Simulation summary

Task: estimate the rev-vdW-DF2 result for trigonal Sn5S7 [P-3m1, no. 164] (+0.8% biaxial strain in the (0001) plane) (remark: doubtful).
Answer: strain energy per atom 0.880 meV/atom

Task: estimate the HSE06 hybrid DFT result for orthorhombic Cu2InGaTe4 [Amm2, no. 38].
Answer: computed bandgap 0.54 eV
When Cu2InGaTe4 (alloy, I-42d) is measured, the band gap is 1.27 eV (film, optical absorption).